DFT results

compound & symmetry & system & expt. & method & remark & result \\
\hline
Li4OI2 & - & 2D sheet, +0.75% biaxial strain in its plane & - & PBEsol & - & total energy per atom referenced to zero strain 0.316 meV atom⁻¹; mean normal membrane stress (tension positive) 0.442 N/m \\
ordered KTa0.5Nb0.5O3 & Pmm2 & - & - & PBEsol & - & volume per atom 13 A^3/atom \\
MoVS2Se2 & P3m1 & - & - & PBE+D3(BJ) & - & lattice constant a 3.214 angstrom; lattice parameter c 12.13 angstrom; mass per unit volume 5.645 g/cm3; avg. NN distance r_NN 2.415 angstrom; minimum first-shell distance around V 2.339 angstrom; maximum distance from V to its first-shell neighbors 2.487 angstrom \\
Au3Sb (gold antimonide) & P-6m2 & - & - & PBEsol & doubtful & average v_F 9.689 10⁵ m/s \\
InGa6AlN8 & P-42m & -2.4% biaxial strain in the (001) plane & - & MACE-MPA-0+D3(BJ) (machine-learned potential) & - & total energy per atom referenced to zero strain 9.185 meV atom⁻¹; average of the two in-plane principal stresses (tension taken as positive) -5.329 GPa \\
MnZnO2 (manganese zinc oxide) & Pmc2_1 & -3% biaxial strain in the (001) plane & - & PBE & doubtful & density of electronic states g(E) within roughly 0.2 eV on either side of the Fermi level 0.063 states/eV per atom; spin polarization near the Fermi level 74.13 % \\
indium(II) selenide & - & 2D sheet, +0.5% biaxial strain in its plane & - & vdW-DF-cx & - & theoretical bandgap 1.6 eV \\
Fe6CoNi5 & P4/mmm & - & - & PBEsol & - & net magnetization 1.7 μ_B/atom \\
PtTe (platinum telluride) & P6_3/mmc & - & - & PBE+D3(BJ) & - & formation energy per atom -0.2 eV atom⁻¹ \\
fluorite-type cobalt disilicide & - & +6.75% shear strain between [110] and [001] & - & PBE & - & avg. NN distance r_NN 2.292 angstrom; minimum first-shell distance around Si 2.292 angstrom; maximum distance from Si to its first-shell neighbors 2.349 angstrom \\
AgBiO2 (silver bismuth oxide) & R-3m & - & - & PBE+D3(BJ) & - & theoretical bandgap 0.9 eV \\
titanium(IV) oxide & P3_221 & +1.6% uniaxial strain along [1-100] & unstrained TiO2 (anatase, I41/amd): electron mass 1 m_e (approximate) & PBEsol & - & average electron effective mass 1.15 m0 \\
A15 trivanadium silicide & - & +0.5% biaxial strain in the (111) plane & unstrained V3Si (Pm-3n): band gap 0 eV (a metal, no gap) & PBEsol & - & theoretical bandgap 0.0 eV \\
ordered MoS1.5Se0.5 & P3m1 & -1.5% uniaxial strain along [1-100] & - & PBE+D3(BJ) & - & min. optical phonon freq. at Γ (imag. as negative) 34.30 cm-1 \\
ordered Cd0.5Hg0.25Zn0.25S & P3m1 & - & - & PBE & - & average electron effective mass 0.10 m0 \\
CoZn3V8O16 (cobalt zinc vanadium oxide) & P1 & - & - & PBE+U & - & net magnetization 0.5 μ_B/atom \\
Cd2ZnCl6 & P-3m1 & - & - & PBE+D3(BJ) & - & formation energy per atom -1.2 eV atom⁻¹ \\
indium(II) sulfide & P6_3/mmc & started as P63/mmc & InS (Pnnm): formation enthalpy -138.1 kJ/mol (298.15 K) & PBE & doubtful: it includes the strain energy of another functional's geometry & formation energy per atom -0.5 eV atom⁻¹ \\
LiAlSe2 & R-3m & - & - & LDA & - & reciprocal of the direction-averaged inverse hole effective mass 0.478 m0; modulus of rigidity (Hill average) 42.08 GPa; Young's modulus (Voigt–Reuss–Hill average) 101.5 GPa; single-crystal elastic constant C11 143.5 GPa; single-crystal elastic constant C12 35.15 GPa \\
intermetallic IrCu2Al3 & Cmmm & +1.2% biaxial strain in the (001) plane & - & r2SCAN & - & density of electronic states g(E) within roughly 0.2 eV on either side of the Fermi level 0.240 states/eV per atom; total energy per atom referenced to zero strain 2.244 meV atom⁻¹; average of the two in-plane principal stresses (tension taken as positive) 2.357 GPa \\
ordered InCl0.5Br0.5 & - & 2D sheet, +2% biaxial strain in its plane & - & r2SCAN & doubtful & electron affinity χ 2.5 eV \\
NiTeSe & P3m1 & - & - & WC & - & density of electronic states g(E) within roughly 0.2 eV on either side of the Fermi level 0.482 states/eV per atom; average v_F 5.503 10⁵ m/s \\
Co2NiSn2S2 (cobalt nickel tin sulfide) & C2/m & -1% uniaxial strain along [001] & - & PBEsol & - & maximum distance from S to its first-shell neighbors 2.154 angstrom; average transverse strain 0.283 % \\
Cd2Hg2Se3Te & Pm & +2.25% shear strain between [100] and [001] & - & PBEsol & - & theoretical bandgap 0.0 eV \\
trigonal elemental selenium & P3_221 & +1.6% biaxial strain in the (0001) plane & unstrained Se (hexagonal selenium, P3121): band gap 1.8 eV (quoted experimental value) & HSE06@PBE & - & theoretical bandgap 1.2 eV \\
CuGaSi & P4/nmm & -4.5% biaxial strain in the (001) plane & - & LDA & - & density of electronic states g(E) within roughly 0.2 eV on either side of the Fermi level 0.269 states/eV per atom; average of the two in-plane principal stresses (tension taken as positive) -3.184 GPa \\
ordered CoRuGe0.5Si1.5 & Pm & - & - & SevenNet-l3i5 (machine-learned potential) & without LO-TO splitting & highest optical phonon frequency at Γ 420 cm-1 \\
cadmium monosulfide & F-43m & on the lattice of CdSe & unstrained CdS (hexagonal, P63mc): shear modulus 15 GPa (polycrystal, 293 K), Young's modulus 42 GPa (293 K, polycrystal average from single-crystal data) & r2SCAN & - & modulus of rigidity (Hill average) 19.33 GPa; Young's modulus (Voigt–Reuss–Hill average) 48.51 GPa; single-crystal elastic constant C11 49.23 GPa; single-crystal elastic constant C12 24.77 GPa; single-crystal elastic constant C44 26.29 GPa \\
CaRuO2Se & P4/mmm & at 5 GPa & - & PBE & doubtful & net magnetization 0.1 μ_B/atom \\
VMnAsP & P3m1 & at 6 GPa & - & rSCAN & - & density of electronic states g(E) within roughly 0.2 eV on either side of the Fermi level 0.460 states/eV per atom; average v_F 2.928 10⁵ m/s; spin polarization near the Fermi level -27.21 %; maximum site-projected spin moment 2.421 μB \\
manganous sulfide & R-3m & -1.5% biaxial strain in the (10-10) plane & unstrained MnS (F-43m): volume 21.95 Å³/atom (diffraction) & CHGNet 0.3.0 (machine-learned potential) & - & volume per atom 17 A^3/atom \\
CaCdZn6S8 (calcium cadmium zinc sulfide) & P-42m & - & - & SevenNet-0 (machine-learned potential) & without LO-TO splitting & highest optical phonon frequency at Γ 314 cm-1 \\